DFT results

CsCl-type LuIr by AM05 -> total magnetic moment per atom 0.00 μ_B/atom
CsCl-type YIr by BLYP -> volume per atom 21.1 Å³/atom [experimental value: volume = 19.65 Å³/atom (diffraction)]